DFT results

Q: What does r2SCAN+U give for Y₃VO₆ (R3̄, No. 148) (remark: without LO-TO splitting)?
A: The highest phonon wavenumber at q = 0 (without LO–TO splitting) is 634 cm-1.

Task: estimate the r2SCAN+rVV10 result for Sb₃TeS₆ (P2₁/m, No. 11) (remark: has imaginary modes; without LO-TO splitting).
Answer: highest phonon wavenumber at q = 0 (without LO–TO splitting) 352 cm-1

Q: What does r2SCAN give for AgZnGaF6 (P-31c) (remark: without LO-TO splitting)?
A: The highest phonon wavenumber at q = 0 (without LO–TO splitting) is 525 cm-1.

Task: estimate the r2SCAN result for ordered Sr₂CuW₀.₅Mo₀.₅O₆ (P4/m, No. 83) (remark: without LO-TO splitting).
Answer: highest phonon wavenumber at q = 0 (without LO–TO splitting) 839 cm-1

Task: estimate the r2SCAN result for LaPt (Cmcm) (remark: without LO-TO splitting).
Answer: highest phonon wavenumber at q = 0 (without LO–TO splitting) 126 cm-1

Q: What does r2SCAN give for BiSc₆O₁₂ (R3̄, No. 148) (remark: without LO-TO splitting)?
A: The highest phonon wavenumber at q = 0 (without LO–TO splitting) is 659 cm-1.

Task: estimate the r2SCAN+rVV10 result for NH4In(HPO3)2 (P63mc) (remark: has imaginary modes; without LO-TO splitting).
Answer: highest phonon wavenumber at q = 0 (without LO–TO splitting) 3470 cm-1

Q: What does r2SCAN give for HfS2 (P21/m) (remark: without LO-TO splitting)?
A: The highest phonon wavenumber at q = 0 (without LO–TO splitting) is 361 cm-1.
In experiments on HfS2 (1T, P-3m1), the highest zone-centre phonon is 337.4 cm⁻¹ (single crystal, 300 K, Raman scattering).

Q: What does r2SCAN give for SrAuSn₂ (Cmcm, No. 63) (remark: has imaginary modes; without LO-TO splitting)?
A: The highest phonon wavenumber at q = 0 (without LO–TO splitting) is 190 cm-1.

Q: What does r2SCAN give for Zr₃N₄ (R3̄m, No. 166) (remark: without LO-TO splitting)?
A: The highest phonon wavenumber at q = 0 (without LO–TO splitting) is 683 cm-1.

Q: What does r2SCAN give for MnFe₆Al₅ (Cmmm, No. 65) (remark: has imaginary modes; without LO-TO splitting)?
A: The highest phonon wavenumber at q = 0 (without LO–TO splitting) is 383 cm-1.

Task: estimate the r2SCAN+rVV10 result for ordered Mg₀.₅Cd₀.₅Se (Cm, No. 8) (remark: without LO-TO splitting).
Answer: highest phonon wavenumber at q = 0 (without LO–TO splitting) 297 cm-1